When Pb2GeSn (P3m1) is calculated with PBE, the formation enthalpy is 0.2 eV atom⁻¹.
We ran PW91 on Nb (Im-3m) and found that its second-order elastic constant C44 is 10.76 GPa, its Voigt-Reuss-Hill Poisson ratio ν_VRH is 0.440, its aggregate compressional wave velocity VP is 4.910 km/s, its isotropic aggregate VS is 1.613 km/s and its Debye characteristic temperature from elastic data is 207.9 K. In experiments on it, the C44 is 28 GPa (bcc, single crystal, ultrasonic), the Poisson's ratio is 0.38 (bcc, 293 K), the longitudinal speed of sound is 4.92 km/s (polycrystal, 293 K), the transverse speed of sound is 2.1 km/s (polycrystal, 293 K) and the Debye temperature is 275 K (bcc, calorimetric, approximate).
We ran LAK on NbZrN₂ (#123) (+2% uniaxial strain along [001]) and found that its average DOS within approximately ±0.2 eV of the Fermi level is 0.421 states/eV per atom.
We ran PBE on Ni₆LiP₄ (#187) and found that its atomic volume is 12 Å^3/atom.
We ran PET-OMat-S (machine-learned potential) on calcite-type VBO₃ (+1.2% biaxial strain in the (0001) plane) and found that its atomic volume is 10 Å^3/atom. As measured, unstrained VBO3 (R-3c) has a volume of 8.64 Å³/atom (diffraction).
When InAl₃ (#139) (+1% biaxial strain in the (001) plane) is calculated with PET-OMat-S (machine-learned potential) (remark: without LO-TO splitting), the highest Γ-point phonon frequency is 236 cm^-1.
When Sn₅C₃Ge₂ (#156) is calculated with PET-MAD-S 1.6 (machine-learned potential), the G_VRH is 21.95 GPa, the VRH Young's modulus is 56.74 GPa, the second-order elastic constant C11 is 113.6 GPa, the second-order elastic constant C12 is 54.84 GPa, the second-order elastic constant C13 is 18.16 GPa and the second-order elastic constant C33 is 50.95 GPa.
When GeSiO4 (F-43m) is calculated with MACE-MPA-0 (machine-learned potential), the atomic volume is 19 Å^3/atom.
When YLuSbBi (#160) is calculated with PBE, the average DOS within approximately ±0.2 eV of the Fermi level is 0.153 states/eV per atom and the average vF is 6.999 10⁵ m/s.
We ran HSE06@PBE on Sr2GaSbO6 (I4/m) and found that its calculated energy band gap is 3.1 eV. Experimentally, it has a band gap of 3.83 eV (B-site ordered tetragonal double perovskite, powder, 300 K, diffuse reflectance).
When Hf2ZrSnSe8 (I-42m) is calculated with AM05 (remark: doubtful: it includes the strain energy of another functional's geometry), the formation enthalpy is -0.9 eV atom⁻¹.
We ran PBE+U on Fe₃Pb₂O₅ (#10) and found that its largest on-site spin moment is 3.710 Bohr magnetons.
We ran PBEsol on SnZrSi₂O₈ (#6) and found that its ⟨d⟩ from the Sn site to its 4 NNs is 2.001 Å.
We ran r²SCAN on HfTiVN3 (P-3m1) and found that its atomic volume is 10 Å^3/atom.
When hexagonal GeSb₂Te₄ is calculated with PBE, the formation enthalpy is 0.0 eV atom⁻¹. In experiments on it, the formation enthalpy is -79.14 kJ/mol (layered tetradymite-like, 298 K, silver-saturated, extrapolated from 455-505 K, EMF of galvanic cells).
We ran PBEsol on coesite (SiO₂) (-3% biaxial strain in the (001) plane) (remark: without LO-TO splitting) and found that its highest Γ-point phonon frequency is 1260 cm^-1. In experiments on unstrained SiO2 (rutile (stishovite), P42/mnm), the highest zone-centre phonon is 967 cm⁻¹ (Raman scattering).
We ran LDA on alpha-SnO (#129) and found that its average DOS within approximately ±0.4 eV of the Fermi level is 0.060 states/eV per atom.
We ran PET-OMAD-S (machine-learned potential) on a freestanding sheet of SnTe₂ and found that its lowest q = 0 optical phonon frequency ν_opt (minus sign if imaginary) is 73.77 cm^-1.
We ran PBEsol on Pd2Mg3 (P-3m1) and found that its D_calc is 5.138 g cm⁻³, its avg. NN distance rNN is 2.672 Å, its lattice parameter a is 4.451 Å, its lattice parameter c is 5.382 Å and its mean first-shell distance at the Mg site is 2.892 Å.
We ran r²SCAN on CaCO₃ (#62) and found that its lattice parameter a is 6.601 Å, its lattice parameter b is 8.517 Å, its lattice parameter c is 4.442 Å, its D_calc is 2.662 g cm⁻³, its avg. NN distance rNN is 1.504 Å and its minimum Ca–neighbor distance d_min is 2.364 Å. Experiment gives it a = 5.739, b = 4.962, c = 7.971 Å (diffraction, on the paper's own axes) and a density of 2.93 g/cm³ (aragonite, mineral specific gravity).
We ran r²SCAN on SnZnN₂ (#46) (remark: doubtful) and found that its average DOS within approximately ±0.2 eV of the Fermi level is 0.022 states/eV per atom.
When anhydrite II (CaSO₄) (-0.8% biaxial strain in the (001) plane) is calculated with PBEsol, the lattice parameter a is 6.938 Å, the lattice parameter b is 6.134 Å, the lattice parameter c is 7.021 Å, the D_calc is 3.026 g cm⁻³, the avg. NN distance rNN is 1.627 Å and the shortest Ca nearest-neighbour distance is 2.347 Å. Experiment gives CaSO4 (oC24, Cmcm) a = 6.24 Å (on the paper's own axes). Experiment gives unstrained CaSO4 (anhydrite, Cmcm) a density of 2.98 g/cm³.
We ran WC on Zn₂CdMgS₄ (#38) (+3.6% biaxial strain in the (010) plane) and found that its calculated energy band gap is 1.6 eV.
When SnSSe (#11) (-0.8% biaxial strain in the (100) plane) is calculated with PBE+D3(BJ), the lattice parameter a is 5.965 Å, the lattice parameter b is 3.727 Å, the lattice parameter c is 6.441 Å, the D_calc is 5.328 g cm⁻³, the avg. NN distance rNN is 2.625 Å and the shortest Sn nearest-neighbour distance is 2.586 Å.